We ran r²SCAN+U on Ti2Nb6O11 (titanium niobium oxide) [C2/m] and found that its highest magnetic moment on any atom is 0.64 Bohr magnetons, its net magnetization is 0.00 T and its magnetic energy difference ΔE = E_other − EFM (lowest-energy other order) is -91.4 meV per magnetic atom. Experimentally, Y2BeO4 (Pnma) has a volume of 12.98 Å³/atom (diffraction). When Y2BeO4 (yttrium beryllium oxide) [I4/mmm] is calculated with DFT (r2SCAN), the atomic volume is 10.3 A^3/atom. We ran r²SCAN+rVV10 on PtIn2Se5 (platinum indium selenide) [R-3m] and found that its mass density is 7.28 g/cm^3, its formation energy ΔEcp relative to the most competing phases is 27 meV/atom, its energy of cohesion is 3.68 eV/atom and its total DOS at the Fermi energy is 0.10 per eV per atom. Experiment gives Bi2Se3 (R-3m) a volume of 28.38 Å³/atom (diffraction). We ran rev-vdW-DF2 on rhombohedral Bi2Se3 [R-3m] and found that its atomic volume is 29.1 A^3/atom. When Co2NiIr3 intermetallic [P-62m] is calculated with DFT (r2SCAN), the magnetic moment is 1.15 Bohr magnetons per atom. Experiment gives MgTe (phase not stated) a formation enthalpy of -50 kcal/mol, or -1.08 eV/atom (298 K). When MgTe [P63/mmc] is calculated with r²SCAN+rVV10, the formation energy from the elements is -0.94 eV/atom. We ran r²SCAN+rVV10 on KBiSe2 (potassium bismuth selenide) [P63/mmc] and found that its magnetic moment is 0.00 Bohr magnetons per atom. We ran r²SCAN+rVV10 on BaNiO3-type barium zirconium selenide and found that its atomic volume is 28.3 A^3/atom. When TiMnCo4Ge2 (titanium manganese cobalt germanide) [R-3m] is calculated with DFT (r2SCAN), the atomic volume is 11.9 A^3/atom. We ran r²SCAN+rVV10 on LaCu3O2(CO3) [C2/m] and found that its computed smallest direct gap is 1.19 eV. When the (314) surface of Mg2NbN3 [Cmcm] is calculated with DFT (r2SCAN), the specific surface energy is 1.72 J/m2. When Cu4AlP2 (copper aluminum phosphide) [P3m1] is calculated with r²SCAN+rVV10, the atomic volume is 14.3 A^3/atom.